compound; space group; case; measured; functional; remark; result
Ba3Mg2As4; C2/m, no. 12; -; -; hybrid DFT (HSE06); doubtful: it includes the strain energy of another functional's geometry; enthalpy of formation -1.16 eV atom⁻¹
Ni2Cu; C2/c; (010) surface, 8.6 Å film; -; hybrid DFT (HSE06); doubtful; work function φ 4.55 eV
SrCu2Si2 (100) surface; I4/mmm, no. 139; 4.1 Å thick film; -; r2SCAN+D3(BJ)-ATM+SOC; -; calculated bandgap energy 0.00 eV
Pb5SSe2Te2 (010) surface; C2/m, no. 12; 8.8 Å thick film; -; optPBE-vdW; -; EA 3.81 eV
dititanium trioxide (Ti2O3); -; (11-20)-oriented film, approx. thickness 8 Å, Se instead of the outermost O; -; DFT (r2SCAN); -; near-Fermi-level density of states (DOS, window half-width ≈ 0.2 eV) 0.509 states/eV per atom
strontium selenate (SrSeO4); Cmcm, no. 63; -; SrSeO4 (P21/c): volume 14.52 Å³/atom (diffraction); MACE-MPA-0 (machine-learned potential); -; average volume per atom 16.5 Å^3/atom
Ta7Mo; P-1, no. 2; neutral Mo_Ta defect (next to 8 Ta), periodic cell with 32 atoms; -; DFT (r2SCAN); -; near-Fermi-level density of states (DOS, window half-width ≈ 0.4 eV) 1.126 states/eV per atom
Ti3Ta2NbRu6; P-3m1, no. 164; neutral Ta_Ru defect (next to 4 Ta and 4 Ti), periodic cell with 36 atoms; -; HISS; -; near-Fermi-level density of states (DOS, window half-width ≈ 0.4 eV) 0.304 states/eV per atom
Ti4N5; I4/m, no. 87; -; -; hybrid DFT (HSE06); -; near-Fermi-level density of states (DOS, window half-width ≈ 0.2 eV) 0.181 states/eV per atom
LiSrZnF6; P312, no. 149; neutral Li_i defect, 27-site supercell, all Δμ = 0 relative to the elemental phases; -; DFT (PBEsol); -; defect formation energy -5.75 eV
BaIr4Si4; I4/m, no. 87; -; -; MS-PBEl; -; near-Fermi-level density of states (DOS, window half-width ≈ 0.4 eV) 0.266 states/eV per atom
Pt2CuGa; P4/mmm, no. 123; Au_Pt defect, x_Au = 12.5%; -; DFT (r2SCAN); -; "lattice constant a 3.966 Å; unit-cell edge length c 3.594 Å; mean distance between the dopant and its 12 nearest neighbours 2.742 Å; relative change in volume per atom 1.227 %"
Ag2RhCl6; R-3, no. 148; neutral Rh_Ag defect, periodic cell with 36 atoms; -; OFR2; -; near-Fermi-level density of states (DOS, window half-width ≈ 0.4 eV) 0.634 states/eV per atom
Ru2NiAgAl6; C2; Si substituting for Al (site 4 of 6), 1 in 18; -; DFT (r2SCAN); -; substitution energy E_sub 1.17 eV
CdZn2STe2; I-4m2; -; -; PET-OMAD-S (machine-learned potential); -; "elastic tensor component C44 21.75 GPa; Poisson's ratio ν_H in the Hill approximation 0.337; isotropic aggregate V_P 3.760 km s⁻¹; isotropic aggregate V_S 1.863 km s⁻¹; Debye temperature from elastic constants 208.3 K"
MgYCu2; Fm-3m; La substituting for Y, 1 in 8; -; DFT (r2SCAN); -; near-Fermi-level density of states (DOS, window half-width ≈ 0.4 eV) 0.624 states/eV per atom
Ti2N2O; Cmc21, no. 36; -; -; DFT (LDA); -; average volume per atom 15.8 Å^3/atom
MgLa3In12; P4/mmm, no. 123; Sr_La defect (site 1 of 2), 1 of 6 replaced; -; DFT (PBEsol); -; near-Fermi-level density of states (DOS, window half-width ≈ 0.4 eV) 0.460 states/eV per atom
FePt; C2/m; -; FePt (chemically ordered): ordered moment 2.8 μB (for Fe, neutron diffraction); DFT (r2SCAN); -; "near-Fermi-level density of states (DOS, window half-width ≈ 0.2 eV) 0.645 states/eV per atom; average band velocity magnitude at E_F 4.236 10⁵ m/s; electron spin polarization in an energy window around E_F -58.09 %; largest single-site spin moment (m_max) 3.213 μ_B"
Sc5Co2As; Fmmm, no. 69; neutral As_Co defect, 32-site supercell, all Δμ = 0 relative to the elemental phases; -; r2SCAN+rVV10; -; defect formation energy -3.01 eV
Pt2Au13; P-1, no. 2; -; -; hybrid DFT (HSE06); -; near-Fermi-level density of states (DOS, window half-width ≈ 0.4 eV) 0.240 states/eV per atom
Co3ZnGa2; P4/mmm, no. 123; Al_Co defect (next to 8 Ga), 1 of 12 replaced; -; DFT (r2SCAN); doubtful; "near-Fermi-level density of states (DOS, window half-width ≈ 0.4 eV) 0.429 states/eV per atom; electron spin polarization in an energy window around E_F 14.71 %; net spin magnetization integrated over the cell 0.648 μ_B; largest single-site spin moment (m_max) 0.988 μ_B"
Ba4Ni7PtP12; P-1, no. 2; -; -; WC; doubtful: it includes the strain energy of another functional's geometry; energy relative to the composition-weighted average of BaPt2P3 and BaNi2P3 in their P21/c forms 0.433 meV/atom
Pt8PdAl2 (001) surface; C2/m, no. 12; 11.9 Å thick film; -; hybrid DFT (HSE06); -; work function φ 4.97 eV